{"formula": "LiC", "sg": "Immm", "case": "uniaxial [001] strain of +3%", "observed": "unstrained LiC (Immm): volume = 11.99 Å³/atom (diffraction)", "xc": "PET-MAD-S 1.6 (machine-learned potential)", "average volume per atom [Å3/atom]": 12.0}
{"formula": "InGaPAs", "sg": "P3m1", "xc": "DFT-LDA", "E_form [eV/atom]": -0.27}